{"formula": "Au2B", "sg": "P63/mmc", "xc": "r²SCAN", "density of states within about 0.2 eV of the Fermi level [states/eV per atom]": 0.312}
{"formula": "LiNbO3-type lithium tantalate", "case": "+1.5% biaxial strain in the (0001) plane", "xc": "PBEsol", "remark": "without LO-TO splitting", "top optical phonon [cm⁻¹]": 901}
{"formula": "ordered KSnTe0.5Se2.5", "sg": "P1", "xc": "PBEsol", "remark": "doubtful: it relaxed to a cell whose proportions differ from the given one's by over 8%", "static permittivity": 15.3}
{"formula": "SnHfS2", "sg": "R-3m", "xc": "SOGGA", "lowest optical phonon at the zone centre (negative if imaginary) [cm⁻¹]": 25.24}
{"formula": "FrNS3", "sg": "R3m", "xc": "r2SCAN+SOC", "remark": "doubtful: the gap is so narrow that the bands may be crossed or inverted", "computed smallest direct gap [eV]": 0.041}
{"formula": "VHfAgO5", "sg": "C2/c", "xc": "LDA", "remark": "doubtful: it includes the strain energy of another functional's geometry", "energy of formation [eV per atom]": -2.63}
{"formula": "RhPt2Sn", "sg": "P4/mmm", "xc": "LDA", "energy of formation [eV per atom]": -0.40}
{"formula": "TaHfMo2P4", "sg": "Pmm2", "xc": "PBEsol", "lowest optical phonon at the zone centre (negative if imaginary) [cm⁻¹]": 102.9, "electron-phonon coupling constant λ": 0.254, "electrons' mean free path at 300 K [nm]": 8.403}
{"formula": "InNb5", "sg": "P4/mmm", "case": "+3.6% biaxial strain in the (001) plane", "xc": "PET-OMat-S (machine-learned potential)", "volume [Å³ per atom]": 19.6}
{"formula": "AlGaBP3", "sg": "Imm2", "case": "on the lattice of GaAlBAs3", "xc": "HSEsol", "computed smallest direct gap [eV]": 1.735}
{"formula": "BiOsSb", "sg": "Pmn21", "xc": "B1WC", "computed band gap [eV]": 0.84}
{"formula": "ilmenite CdSnO3", "sg": "R-3", "xc": "PBEsol", "energy of formation [eV per atom]": -1.50}
{"formula": "LiCNS", "sg": "R3m", "xc": "PET-OMAD-S (machine-learned potential)", "energy of formation [eV per atom]": -0.34}
{"formula": "ordered K0.5Na0.5O3At", "sg": "R3", "xc": "RS-DDH", "computed smallest direct gap [eV]": 2.944}
{"formula": "Au2SrGeS2Se2", "sg": "C2", "xc": "DD-RSH-CAM", "computed smallest direct gap [eV]": 2.324}
{"formula": "YPdMgGe2", "sg": "I-4m2", "xc": "HSE06", "bulk modulus [GPa]": 95}
{"formula": "GaIrTiMg", "sg": "F-43m", "xc": "PBEsol", "computed band gap [eV]": 1.01}
{"formula": "CuRhTi", "sg": "C2/c", "xc": "PET-OMat-S (machine-learned potential)", "remark": "without LO-TO splitting", "top optical phonon [cm⁻¹]": 271}
{"formula": "skippenite (Bi2Se2Te)", "sg": "R-3m", "case": "-0.75% biaxial strain in the (0001) plane", "experiment": "unstrained Bi2Se2Te (R-3m): volume 29.43 Å³/atom (diffraction)", "xc": "rVV10", "volume [Å³ per atom]": 31.7}
{"formula": "Ru2HfSi2", "sg": "I4/mmm", "xc": "r²SCAN", "computed band gap [eV]": 0.00}
{"formula": "ordered FrCs1.5Rb0.5H3", "sg": "Cm", "xc": "TASK", "remark": "doubtful", "mean electron mass [electron masses]": 0.49}
{"formula": "AlN (aluminum nitride)", "sg": "P42/mnm", "case": "-3% uniaxial strain along [110]", "xc": "r²SCAN", "energy relative to the unstrained cell [meV/atom]": 9.890, "uniaxial stress, positive in tension [GPa]": -9.462}
{"formula": "AgCuIn2Se4", "sg": "I-42m", "xc": "r²SCAN", "density [g/cm³]": 5.678, "mean distance to the nearest neighbour [Å]": 2.494, "lattice constant a [Å]": 5.948, "lattice constant c [Å]": 11.86, "mean distance from the Se site to its 4 nearest neighbours [Å]": 2.576}
{"formula": "4H-germanium", "case": "-1.6% uniaxial strain along [11-20]", "xc": "SG4", "energy relative to the unstrained cell [meV/atom]": 2.278, "uniaxial stress, positive in tension [GPa]": -2.002}
{"formula": "MgNbCuNi", "sg": "F-43m", "case": "on the lattice of MgNbIrNi", "xc": "r²SCAN", "density of states within about 0.2 eV of the Fermi level [states/eV per atom]": 0.479, "mean Fermi velocity [10⁵ m/s]": 2.838, "largest spin moment on one atom [μB]": 0.000, "Drude plasma energy (mean over directions) [eV]": 2.544, "resistivity times mean free path, ρλ (mean over directions) [10⁻¹⁶ Ω m²]": 24.32}
{"formula": "Ge2Bi2STe4", "sg": "R3m", "xc": "r²SCAN", "remark": "doubtful: it includes the strain energy of another functional's geometry", "energy of formation [eV per atom]": -0.12}
{"formula": "AlCo2Si2", "sg": "P-3m1", "case": "+1.5% biaxial strain in the (10-10) plane", "xc": "PBEsol", "volume [Å³ per atom]": 12.3}
{"formula": "bixbyite In2O3", "sg": "Ia-3", "case": "+3% biaxial strain in the (111) plane, other dimensions held", "xc": "r²SCAN", "mean distance to the nearest neighbour [Å]": 2.179, "shortest distance from O to its first shell of neighbours [Å]": 2.153, "longest distance from O to its first shell of neighbours [Å]": 2.287}
{"formula": "Pt3SSe2Te3", "sg": "P3m1", "xc": "mBEEF", "remark": "doubtful", "density of states within about 0.2 eV of the Fermi level [states/eV per atom]": 0.314}
{"formula": "Cd5MgSr", "sg": "I-4m2", "xc": "PBEsol", "volume [Å³ per atom]": 23.0}
{"formula": "PbSe (lead(II) selenide)", "sg": "P4/nmm", "experiment": "PbSe (Fm-3m): volume 28.45 Å³/atom (120 K, diffraction)", "xc": "LDA", "volume [Å³ per atom]": 26.1}
{"formula": "B4AsP3", "sg": "Cm", "xc": "optB86b-vdW", "energy of formation [eV per atom]": -0.31}